| Crystal | Space group | Functional | Result | experiment |
|---|---|---|---|---|
| 1T-TiS2 | P-3m1 | optB86b-vdW | lattice constant a 3.388 Å; c-axis lattice parameter 5.682 Å | a = 3.412 Å (CdI2 type) |
| SrMg3SiN4 | I41/a | HSE06 | E_f -1.04 eV per atom | - |
| BaAg2SnS4 | I222, No. 23 | PBE | average volume per atom 26.1 Å3/atom | volume 24.78 Å³/atom (diffraction) |
| marcasite-type iron diselenide | Pnnm, No. 58 | BLYP | compressional wave velocity vp 5.51 km s⁻¹; transverse sound speed cT 3.44 km s⁻¹; Debye temperature TD 430 K | Debye temperature 366 K (calorimetric, low-temperature limit) |